Computed values

According to SevenNet-l3i5+D3(BJ) (machine-learned potential), YAlO2S [P4mm] has an enthalpy of formation of -2.9 eV atom⁻¹.
According to r2SCAN-L, MoCu5 [Cmmm] (remark: doubtful: it includes the strain energy of another functional's geometry) has an enthalpy of formation of 0.3 eV atom⁻¹.
At the OFR2 level, cubic Ta-Rh compound TaRh7 [Fm-3m, no. 225] shows an enthalpy of formation of -0.3 eV atom⁻¹.
At the PBEsol level, orthorhombic CaAg3Si2 (calcium silver silicide) [Cmmm, no. 65] shows an enthalpy of formation of -0.2 eV atom⁻¹.
At the SCAN+rVV10 level, orthorhombic Au-Ag compound AuAg3 [Pmm2, no. 25] (remark: doubtful: it includes the strain energy of another functional's geometry) shows an enthalpy of formation of -0.1 eV atom⁻¹.
At the r²SCAN level, Y2Au2In [Cmmm] shows an enthalpy of formation of -0.9 eV atom⁻¹.
According to OFR2, monoclinic Hf2TiSe6 (hafnium titanium selenide) [C2/m, no. 12] (remark: doubtful: it includes the strain energy of another functional's geometry) has an enthalpy of formation of -1.4 eV atom⁻¹.
At the HSE06 level, orthorhombic Nb-Ga compound Nb5Ga [Cmmm, no. 65] shows an enthalpy of formation of -0.2 eV atom⁻¹.
At the PBEsol level, orthorhombic ordered Mg0.75Cd0.25O [Imm2, no. 44] shows an enthalpy of formation of -2.3 eV atom⁻¹.
According to PET-OMAD-S (machine-learned potential), tetragonal La-Pd-Ag compound LaPd4Ag2 [I4/mmm, no. 139] has an enthalpy of formation of -0.4 eV atom⁻¹.
According to LDA, Td-tungsten diselenide [Pmn2_1, no. 31] has an enthalpy of formation of -0.5 eV atom⁻¹. Experimentally, WSe2 (P63/mmc) has a formation enthalpy of -190 kJ/mol (at 298 K).
At the PET-MAD-S 1.6 (machine-learned potential) level, tetragonal Sc-Au-Ga compound Sc4AuGa3 [P4/mmm, no. 123] shows an enthalpy of formation of -0.7 eV atom⁻¹.
According to BEEF-vdW, rhombohedral AgBr3 (silver bromide) [R-3m, no. 166] has an enthalpy of formation of -0.4 eV atom⁻¹.
According to PET-MAD-S 1.6 (machine-learned potential), Nb4AuSiC2 [P-6m2] has an enthalpy of formation of -0.6 eV atom⁻¹.
According to HSE06, cubic Sc3MgO (scandium magnesium oxide) [Pm-3m, no. 221] has an enthalpy of formation of -1.3 eV atom⁻¹.
According to r2SCAN+SOC, triclinic Mg2Zn3CdS2Se4 [P1, no. 1] (remark: doubtful: it includes the strain energy of another functional's geometry) has an enthalpy of formation of -1.1 eV atom⁻¹.
According to SCAN+rVV10, orthorhombic barium orthogermanate [Fddd, no. 70] has an enthalpy of formation of -2.8 eV atom⁻¹.
At the r2SCAN+rVV10 level, rhombohedral ordered Cd0.5Zn0.5SnO3 [R3, no. 146] shows an enthalpy of formation of -1.7 eV atom⁻¹.
According to r²SCAN, tetragonal Ga4P2BiSb [P-4m2, no. 115] has an enthalpy of formation of -0.2 eV atom⁻¹.
According to vdW-DF3-opt1, Ag2HgSnSe2Te2 [Fmm2] has an enthalpy of formation of -0.1 eV atom⁻¹.
According to vdW-DF-cx, tetragonal MgAu2SiSe4 [I-42m, no. 121] has an enthalpy of formation of -0.3 eV atom⁻¹.
At the SCAN level, Ba2SiS2Se2 [P21/m] (remark: doubtful: it includes the strain energy of another functional's geometry) shows an enthalpy of formation of -1.8 eV atom⁻¹.
At the r2SCAN+SOC level, orthorhombic Y-Cu-Ag-Sn compound Y2CuAgSn [Amm2, no. 38] shows an enthalpy of formation of -0.5 eV atom⁻¹.
At the rSCAN level, cubic Ta-Ga compound Ta3Ga [Pm-3n, no. 223] shows an enthalpy of formation of -0.1 eV atom⁻¹.
According to PBEsol, tetragonal Mg-Nb-Pt compound MgNbPt2 [P4/mmm, no. 123] has an enthalpy of formation of -0.8 eV atom⁻¹.
At the TM level, Li2MgBr4 [Cmmm] shows an enthalpy of formation of -1.7 eV atom⁻¹.
At the RPA@r2SCAN level, rhombohedral Ag-In compound AgIn2 [R-3m, no. 166] (remark: doubtful: it includes the strain energy of another functional's geometry) shows an enthalpy of formation of 0.1 eV atom⁻¹.
At the vdW-DF3-opt2 level, trigonal Ba-Sr-Cd compound Ba2SrCd2 [P-3m1, no. 164] shows an enthalpy of formation of -0.2 eV atom⁻¹.
According to PBEsol, tetragonal Fr2NaGaClF5 [I4mm, no. 107] has an enthalpy of formation of -2.5 eV atom⁻¹.
According to rMS-RPBEl, hexagonal Ir2Si (iridium silicide) [P-62m, no. 189] has an enthalpy of formation of -0.3 eV atom⁻¹.
At the TM level, HfSnO4 [Cmmm] shows an enthalpy of formation of -2.7 eV atom⁻¹.
According to r²SCAN, hexagonal Ti-Zn compound Ti4Zn3 [P6/mmm, no. 191] has an enthalpy of formation of -0.2 eV atom⁻¹.